## ordered KTa0.5Nb0.5O3 (No. 123)
HSE06@PBE results
theoretical energy band gap: 3.47 eV
measured: KTa0.5Nb0.5O3 (alloy): band gap 3.6 eV

## Sn6O (No. 162)
DFT-PBEsol results
DOS near EF (about ±0.2 eV): 0.542 states/eV per atom

## cubic NiLaO3
DFT-PBEsol results
cell volume per atom: 10.8 A^3/atom
measured: NiLaO3 (R-3c): volume 11.25 Å³/atom (diffraction)

## LiCa4GaAs4 (Cm), +2.4% uniaxial strain along [001], other dimensions held
DFT-PBE results
lowest Γ-point phonon frequency excluding acoustic modes (imaginary reported as negative): 76.72 cm^-1